First-principles data

1. mercury(I) azide (HgN₃) in P2₁/c, at 0.5 gigapascals: HSE06+D3 volume per atom 16.8 Å3/atom
2. Zr₄TiRuN₆ in Amm2: PET-OMat-S (machine-learned potential) volume per atom 11.7 Å3/atom
3. InBi4Se7 in P-3m1: rVV10 volume per atom 29.4 Å3/atom
4. Ag₃Pd₃InSb in Imm2: GGA-PBEsol volume per atom 17.0 Å3/atom
5. Pd2PtC2 in C2, -1.5% biaxial strain in the (010) plane: GGA-PBEsol volume per atom 12.1 Å3/atom
6. 3R-YCuO₂, (0001) biaxial strain, ε = +2%: GGA-PBEsol volume per atom 15.4 Å3/atom
7. ordered Sn₀.₄₅Ge₀.₁₅Si₀.₄ in C2, +2% uniaxial strain parallel to [001]: PET-MAD-S 1.6+D3(BJ) (machine-learned potential) volume per atom 26.7 Å3/atom
8. WMn₂Ge in P4/mmm: r2SCAN-L volume per atom 12.7 Å3/atom
9. Nb5W4 in I4/mmm, -0.5% biaxial strain in the (001) plane: GGA-PBEsol volume per atom 16.5 Å3/atom
10. Y₂W in I4/mmm: GGA-PBEsol volume per atom 25.3 Å3/atom
11. Hf₂NbAl in Cmcm: r²SCAN volume per atom 19.3 Å3/atom
12. MgZn₅Se₆ in P6̄2m: HSE volume per atom 23.4 Å3/atom
13. Ti₆CoPd in Pm3̄: MS-PBEl volume per atom 15.4 Å3/atom
14. ZnAc₂O₄ in I4/mmm, (001) biaxial strain, ε = +1%: MACE-MPA-0+D3(BJ) (machine-learned potential) volume per atom 14.6 Å3/atom
15. Ca₄Ir₂PdPtN₄ in Fmmm: GGA-PBEsol volume per atom 16.4 Å3/atom
16. ZnInAsSe in R3m, (0001) biaxial strain, ε = +3%: WC volume per atom 26.4 Å3/atom
17. V₂Cu in Fmmm, (001) biaxial strain, ε = +1.6%: WC volume per atom 12.7 Å3/atom
18. Ti₄AlGeC₂ in P6̄m2: r²SCAN volume per atom 13.6 Å3/atom
19. SrAu₃Ge in P4/nmm: r²SCAN volume per atom 22.1 Å3/atom; vs measured: volume = 21.61 Å³/atom (173 K, diffraction)
20. C₂H₄Se₂ in Pna2₁: HSE06+D3(BJ) volume per atom 15.0 Å3/atom
21. Ti₄NiGaN₂ in P6̄m2: r²SCAN volume per atom 12.4 Å3/atom
22. Sc₂Ni₄AlSi₃ in P4̄m2: BEEF-vdW volume per atom 14.3 Å3/atom
23. Ti₅Pt₃Ni₂Ge₅ in C2, at 5 gigapascals: GGA-PBEsol volume per atom 15.8 Å3/atom
24. AuIn2 in Fm-3m: OFR2 volume per atom 23.2 Å3/atom; vs measured: volume = 22.91 Å³/atom (diffraction)
25. Co₂Pt₂Ni₃ in R3̄m, -3.6% uniaxial strain parallel to [11̄00]: PET-OMat-S (machine-learned potential) volume per atom 12.4 Å3/atom
26. UNiBi2 in P4/nmm: BEEF-vdW (remark: not the ground state) volume per atom 24.8 Å3/atom
27. Hg₂Zn₃STe₄ in R3m: Stillinger-Weber (force field) volume per atom 28.2 Å3/atom
28. Nb2WGe2 in P4/mbm: SOGGA volume per atom 15.8 Å3/atom
29. Pb₂SnSiSb₄ in I4̄, at 4.5 gigapascals: r²SCAN volume per atom 26.4 Å3/atom
30. InB₄P₃Sb₂ in R3m: rev-vdW-DF2 volume per atom 16.8 Å3/atom
31. Cu₂CdSnS₂Se₂ in P1, ordering with P1 symmetry, 50% of pairs unlike: PET-MAD-S 1.6 (machine-learned potential) volume per atom 22.8 Å3/atom
32. Mg2CuInSe4 in I-4, at 6 GPa: r²SCAN volume per atom 23.2 Å3/atom